Simulation summary

Crystal, Symmetry, Theory, Remark, Result, observed
β-K2SO4-type Tl₂SeO₄, -, GGA-PBE, it relaxed far from the starting structure, cell length a 8.367 Å; b-axis lattice constant 6.487 Å; cell parameter along the c axis 11.071 Å, "a = 7.927, b = 6.086, c = 10.934 Å (291 K, diffraction, on the paper's own axes)"
YFe3, R-3m, MS2, -, cell length a 5.078 Å; cell parameter along the c axis 24.019 Å, "a = 5.133, c = 24.6 Å (PuNi3 type)"
antiperovskite Fe₄N, -, BLYP, -, cell length a 3.845 Å, "a = 3.795 Å (γ', precipitates in nitrided R9 steel surface, X-ray diffraction)"
β-HfB₂O₅, -, revPBE+D3, -, cell length a 4.404 Å; b-axis lattice constant 6.938 Å; cell parameter along the c axis 8.995 Å; unit-cell angle β 90.82 degrees, "a = 4.384, b = 6.905, c = 8.973 Å (X-ray diffraction, on the paper's own axes)"
tetragonal Al1 Ge1 Na1, "P4/nmm, tetragonal", HSEsol, -, cell length a 4.137 Å; cell parameter along the c axis 7.323 Å, "a = 4.163, c = 7.415 Å (anti-PbFCl type, single crystal, single-crystal XRD)"
Hg3Se2Br2, C2/m, vdW-DF-cx, -, cell length a 17.409 Å; b-axis lattice constant 9.247 Å; cell parameter along the c axis 9.978 Å; unit-cell angle β 90.64 degrees, "a = 17.529, b = 9.408, c = 9.775 Å (on the paper's own axes)"
CsCl-type YIr, -, r2SCAN+rVV10, -, cell length a 3.404 Å, a = 3.4 Å
monoclinic Ge1 In2 Li2 S6, "Cc, monoclinic", r2SCANh, -, cell length a 12.273 Å; b-axis lattice constant 7.153 Å; cell parameter along the c axis 12.222 Å; unit-cell angle β 110.05 degrees, "a = 12.165, b = 7.084, c = 12.131 Å (single crystal, 296 K, single-crystal diffraction, on the paper's own axes)"
OsTe2, Pa-3, r²SCAN, -, cell length a 6.437 Å, a = 6.382 Å (pyrite type)
monoclinic Bi1 O12 P3 Pb3, "Cc, monoclinic", r²SCAN, -, cell length a 10.432 Å; b-axis lattice constant 14.728 Å; cell parameter along the c axis 9.020 Å, -
hexagonal As1 Cs3, "P6₃cm, hexagonal", rev-vdW-DF2, -, cell length a 10.726 Å; cell parameter along the c axis 11.158 Å, "a = 10.783, c = 11.147 Å (293 K, diffraction)"
wolframite-type MgWO₄, "P2/c, monoclinic", vdW-DF3-opt2, -, cell length a 4.694 Å; b-axis lattice constant 5.702 Å; cell parameter along the c axis 4.941 Å; unit-cell angle β 90.50 degrees, "a = 4.689, b = 5.675, c = 4.928 Å (wolframite, powder x-ray diffraction, on the paper's own axes)"
bcc Fe, "Im3̄m, cubic", RPBE, -, cell length a 2.861 Å, a = 2.87 Å (approximate)
Zn4Si2O7(OH)2·H2O, Imm2, RPBE, -, cell length a 8.663 Å; b-axis lattice constant 10.932 Å; cell parameter along the c axis 5.258 Å, "a = 8.388, b = 10.718, c = 5.131 Å (diffraction, on the paper's own axes)"
C15 LuFe₂, "Fd3̄m, cubic", vdW-DF3-opt2, -, cell length a 7.052 Å, a = 7.217 Å (MgCu2 type)
rhombohedral Cl3 V1, "R3̄, rhombohedral", r²SCAN, -, cell length a 6.125 Å; cell parameter along the c axis 18.090 Å, a = 6.012 Å (BiI3 type)